First-principles data

formula; symmetry; case; method; remark; result; experiment
orthorhombic Co2LaAsN; Cmcm; -; DFT-PBEsol; -; heat of formation -0.83 eV/atom; -
monoclinic SnPbSr2O6; P2_1/c; (010) facet, 8.8 Å slab; DFT (r2SCAN); -; CBM depth below vacuum 4.97 eV; -
trigonal LuLaO3; P3m1; (11-20) facet, 3.7 Å slab; DFT (r2SCAN); -; calculated bandgap energy 3.35 eV; LuLaO3 (Pnma): optical gap = 5.6 eV (at an unstated temperature, on a single crystal)
cubic Zn4MoZr; F-43m; Nb-for-Mo substitution, 1/4 substitution; DFT (r2SCAN); -; "unit-cell parameter a 7.130 Å; average bond length at the dopant site (16 nearest neighbors) 3.003 Å; atomic volume change ΔΩ/Ω0 1.108 %"; -
tetragonal SnBe2GeP4; I-4; (100) facet, 7.9 Å slab; hybrid DFT (HSE06); doubtful: it includes the strain energy of another functional's geometry; E_surf 1.20 J/m2; -
tetragonal Zn3NiZr4; P4/mmm; (110) facet, 9.2 Å slab; hybrid DFT (HSE06); -; mean density of states in a window of roughly ±0.2 eV centred on EF 0.720 states/eV per atom; -
InTe; I4/mcm; Gd substituting for In (4-fold site), 1 in 16; DFT-PBEsol; -; "total magnetization of the cell 6.937 μ_B; largest on-site spin moment 6.940 μ_B"; -
orthorhombic ordered Cd0.375Zn0.625Se; Pmm2; neutral H in an interstitial position, 32-atom simulation cell; hybrid DFT (HSE06); -; calculated ε(lowest unoccupied) − ε(highest occupied) 0.000 eV; -